Calculated properties

compound & space group & case & observed & theory & remark & result \\
\hline
SrNaInHg & P4/nmm & - & - & PET-OMat-S (machine-learned potential) & - & energy of formation -0.3 eV per atom \\
ZrGeTe4 & Cmc21 & - & volume 29.04 Å³/atom (150 K, diffraction) & PBE+D3(BJ) & - & volume 28 Å³ per atom \\
SiC4 & R3m & biaxially strained by -1% in the (0001) plane & - & MEAM (force field) & - & volume 7 Å³ per atom \\
CdMnTe2 & Pmmm & shear strain of +1.2% between the [010] and [100] directions & - & GGA-PBEsol & doubtful & density of states within about 0.4 eV of the Fermi level 0.235 states/eV per atom \\
Cd4Se3Te & Pmm2 & - & - & DFT-LDA & - & volume 29 Å³ per atom \\
BaSrHf2O6 & P4/mmm & -2% [001] uniaxial strain & - & GGA-PBE & doubtful & hole mass (harmonic mean over directions) 1.211 m_e \\
HP3-silicon disulfide & - & - & a = 5.42, c = 8.718 Å (diffraction); SiS2 (Ibam): density 2020 kg/m³ (298 K) & PBE+D3(BJ) & - & lattice constant a 5.383 Å; lattice constant c 8.790 Å; density 2.405 g/cm³; mean distance to the nearest neighbour 2.146 Å; shortest distance from Si to another atom 2.146 Å \\
CdHgZnSe3 & P3m1 & - & - & GGA-PBE & - & energy of formation -0.5 eV per atom \\
SnZnO2 & R-3m & - & - & DFT-LDA & - & calculated smallest direct gap 0.846 eV \\
W4Mn & R-3m & pressurized to 4.5 GPa & - & GGA-PBE & - & calculated band gap 0.0 eV \\
Li6Pb5Al & P3m1 & using the Li6In5Al cell parameters & - & GGA-PBE & - & density of states within about 0.4 eV of the Fermi level 0.285 states/eV per atom \\
Ge3Si & C2/m & biaxially strained by -2% in the (001) plane & - & GFN1-xTB (tight binding) & - & energy relative to the unstrained cell 7.723 meV/atom; mean in-plane stress, positive in tension -2.674 GPa \\
Ta2Ru3Ni3 & Pmmm & - & - & GGA-PBE & - & density of states within about 0.2 eV of the Fermi level 0.912 states/eV per atom \\
beta-tin & - & - & - & r²SCAN & - & density of states within about 0.4 eV of the Fermi level 0.446 states/eV per atom \\
Ba3Ca & Pm-3m & - & - & r²SCAN & - & volume 61 Å³ per atom \\
MoMnP2 & P-3m1 & - & - & DFT-LDA & - & net moment 0.4 μB per atom \\
Mg10GaBi & C2 & - & - & SevenNet-0 (machine-learned potential) & - & energy of formation 0.0 eV per atom \\
In2Ga3PSb4 & R3m & - & - & PET-OMat-S (machine-learned potential) & - & energy of formation -0.1 eV per atom \\
10H-zinc sulfide & P63mc & -1% [1-100] uniaxial strain & - & GGA-PBEsol & - & mean transverse strain 0.309 % \\
YGaN2 & P3m1 & - & - & MACE-MPA-0 (machine-learned potential) & - & shear modulus (Hill average) 35.28 GPa; Young's modulus (Hill average) 94.30 GPa; elastic constant C11 136.8 GPa; elastic constant C12 70.27 GPa; elastic constant C13 77.99 GPa; elastic constant C33 139.6 GPa \\
In2NP & P3m1 & biaxially strained by +1.6% in the (10-10) plane & - & r²SCAN & - & lattice constant c 6.479 Å; density 5.495 g/cm³; mean distance to the nearest neighbour 2.283 Å; shortest distance from N to its first shell of neighbours 2.187 Å; longest distance from N to its first shell of neighbours 2.315 Å; strain normal to the (10-10) plane -1.439 % \\
LiNiO2 (lithium nickel oxide) & C2/m & biaxially strained by +4.5% in the (100) plane & - & r²SCAN & - & density of states within about 0.2 eV of the Fermi level 0.500 states/eV per atom; mean Fermi velocity 1.836 10⁵ m/s; spin polarisation near the Fermi level 100 %; largest spin moment on one atom 0.945 μB \\
B4SbP3 & P-43m & biaxially strained by +3% in the (110) plane & - & GGA-PBEsol & - & mean electron mass 0.32 electron masses \\
LuGa2AlS6 & R3 & +4.5% biaxial strain in the (0001) plane & - & MACE-MPA-0+D3(BJ) (machine-learned potential) & - & volume 20 Å³ per atom \\